Computed values

Formula, Symmetry, Case, Functional, Atomic volume [Å^3/atom], expt.
Fe₃Ni₂, "C2/m, monoclinic", ε_biax = -1.2% in the (100) plane, CHGNet 0.3.0 (machine-learned potential), 11.2, -
LuPb₂AsS₆, "P4/mmm, tetragonal", -, DFT-PBEsol, 23.9, -
TiRuIrAl, P4mm, +3% uniaxial strain along [001], DFT-PBE, 14.4, -
BaSrCoNiO₅, "Pmmm, orthorhombic", ε_biax = -4.5% in the (100) plane, DFT-PBE, 12.5, -
InGaPSb, "Pmm2, orthorhombic", ε_biax = -1% in the (001) plane, DFT-PBEsol, 26.6, -
BaPbPBr, "Pmm2, orthorhombic", -, AM05, 44.4, -
GaBNAs, P-6m2, +2% uniaxial strain along [11-20], DFT (LDA), 15.6, -
In₄AsSb₃, "Cm, monoclinic", -, DFT-PBEsol, 33.0, -
MoAlN₂, "P3m1, trigonal", -, PET-OMAD-S (machine-learned potential), 11.0, -
TaWS2Se2, P3m1, -0.8% biaxial strain in the (0001) plane, PBE+D3(BJ), 19.0, -
CsRbZrF₆, "P-3m1, trigonal", -0.75% uniaxial strain parallel to [1-100], DFT (r2SCAN), 18.4, -
Mo₂S₂SeTe, "P3m1, trigonal", -, PBE+D3(BJ), 19.3, -
TaNbN₂, "Pm, monoclinic", +1% uniaxial strain parallel to [100], DFT-PBEsol, 11.3, -
cubic GaN, -, -, DFT-PBE, 11.8, GaN (P63mc): volume = 11.52 Å³/atom (diffraction)
alpha-LiAlO2, R-3m, +1% biaxial strain in the (0001) plane, DFT-PBE, 8.4, "unstrained LiAlO2 (P41212): volume = 10.43 Å³/atom (345 K, diffraction)"
ZrTa2, I4/mmm, -, EAM (force field), 19.4, -